With r²SCAN+U, we obtain for NiTiGe₂O₇ in P1, no. 1 a theoretical energy gap of 3.5 eV.
With r²SCAN+U, we obtain for Rh₂WO₆ in P-31m, no. 162 (remark: without spin-orbit coupling) a theoretical energy gap of 0.2 eV.
With r2SCAN, we obtain for AgBe₃AlO₅ in P-3m1, no. 164 a theoretical energy gap of 2.2 eV.
Experimentally, BP (phase not stated) has a band gap of 2.1 eV (indirect, approximate). With DD-r²SCANH, we obtain for boron phosphide in P6₃mc, no. 186 a theoretical energy gap of 2.1 eV.
In the lab, AlN (F-43m) shows a band gap of 5.34 eV (zinc blende, indirect). With DD-RSH-CAM, we obtain for AlN in F-43m a theoretical energy gap of 5.6 eV.
With HSE06, we obtain for TiVO3 in R3c a theoretical energy gap of 1.0 eV.
Calculations on K₂ThS₃ in C2/m, no. 12 with HSE06 yield a theoretical energy gap of 4.0 eV.
With HSE06, we obtain for YCuZnAs₂ in P3m1, no. 156 a theoretical energy gap of 0.5 eV.
With HSE06, we obtain for MnGeO₄ in P2/c, no. 13 a theoretical energy gap of 2.9 eV.
With r²SCANh, we obtain for LiZnTaO₄ in P4₃22, no. 95 a theoretical energy gap of 4.9 eV.
With HSE06, we obtain for Al₂SnTe in I-42d, no. 122 a theoretical energy gap of 1.6 eV.
Calculations on hafnium dichloride in P6₃/mmc, no. 194 with HSE06 yield a theoretical energy gap of 1.3 eV.
With HSE06, we obtain for (OF₃)(PF₆) in P6₃, no. 173 a theoretical energy gap of 2.5 eV.
With r2SCAN, we obtain for LiTa₂Co₂CuAl₂ in R3m, no. 160 a theoretical energy gap of 0.5 eV.
As measured, Mg3Bi2 (amorphous) has an optical gap of 0.42 eV (film, annealed at 200 K, 40.4 at.% Bi, optical absorption). With HSE06, we obtain for trigonal magnesium bismuthide (remark: without spin-orbit coupling) a theoretical energy gap of 0.2 eV.
In experiments on MgTe (F-43m), the band gap is 3.5 eV (quoted in the Experimental column of Table 1). Calculations on zinc-blende magnesium telluride with G0W0 with spin-orbit coupling yield a theoretical energy gap of 3.9 eV.